First-principles data

At the DFT (r2SCAN) level, TaPt₂ (Fd3̄m) shows a formation enthalpy of -0.27 eV per atom.
According to hybrid DFT (HSE06), CsNa2As (R3m) has a formation enthalpy of -0.41 eV per atom.
According to PET-MAD-S 1.6 (machine-learned potential), Al₆AsP₅ (Cm) has a formation enthalpy of -0.71 eV per atom.
According to hybrid DFT (HSE06), VAu₃ (Pm3̄m) has a formation enthalpy of -0.14 eV per atom.
At the MS-B86bl level, Hf₃Ge₄ (Cmcm) (remark: doubtful: it includes the strain energy of another functional's geometry) shows a formation enthalpy of -0.55 eV per atom.
At the MACE-MPA-0 (machine-learned potential) level, Ca2CuO2Cl2 (I4/mmm) shows a formation enthalpy of -2.17 eV per atom.
According to DFT (PBEsol), Cs₄RbKAs₂ (P6̄m2) has a formation enthalpy of -0.31 eV per atom.
At the DFT (LDA) level, BaWAs₃ (C2/m) (remark: doubtful: it includes the strain energy of another functional's geometry) shows a formation enthalpy of -0.24 eV per atom.
According to MACE-MPA-0 (machine-learned potential), Mn₄PAs₃ (Pm) has a formation enthalpy of -0.38 eV per atom.
At the mBEEF level, CdBe4S3Te2 (Imm2) shows a formation enthalpy of -0.72 eV per atom.
At the SevenNet-0+D3(BJ) (machine-learned potential) level, C₂₂H₁₅Br₂O₆P (P1) shows a formation enthalpy of -0.32 eV per atom.
At the MACE-MPA-0 (machine-learned potential) level, MgSc2CSn (P4/mmm) shows a formation enthalpy of -0.58 eV per atom.
According to DFT (LDA), ScGe2BiS5 (R3m) has a formation enthalpy of -0.85 eV per atom.
At the DFT (PBEsol) level, Hf₂Nb₂C₃ (C2/m) shows a formation enthalpy of -0.84 eV per atom.
According to OFR2, Y2N (P63mc) (remark: doubtful: it includes the strain energy of another functional's geometry) has a formation enthalpy of -1.25 eV per atom.
At the r2SCAN+rVV10 level, FeSnPb₂O₆ (R3̄) (ordered, space group R3̄, 100% unlike pairs) shows a formation enthalpy of -1.48 eV per atom.
At the r2SCAN+D3(BJ) level, C₁₀H₈N₃O₆V (C2) shows a formation enthalpy of -0.62 eV per atom.
At the DFT (r2SCAN) level, V₂Rh₃ (Immm) shows a formation enthalpy of -0.39 eV per atom.
At the hybrid DFT (HSE06) level, Ru₄PtNi (P3m1) shows a formation enthalpy of 0.14 eV per atom.
At the mBEEF level, PdTaNbTe6 (Cm) (remark: doubtful: it includes the strain energy of another functional's geometry) shows a formation enthalpy of -0.42 eV per atom.
At the MACE-MPA-0 (machine-learned potential) level, Co₃RuNi₄ (P4/mmm) shows a formation enthalpy of 0.08 eV per atom.
According to DFT (PBEsol), CsAgBr2I (I4/mmm) has a formation enthalpy of -1.02 eV per atom.
According to MACE-MPA-0 (machine-learned potential), GeO2 (Pbca) has a formation enthalpy of -1.74 eV per atom. When GeO2 (P3121) is measured, the formation enthalpy is -550 kJ/mol (298 K, thermochemical tables).
According to hybrid DFT (HSE06), CdSbSe2I (C2/m) has a formation enthalpy of -0.50 eV per atom.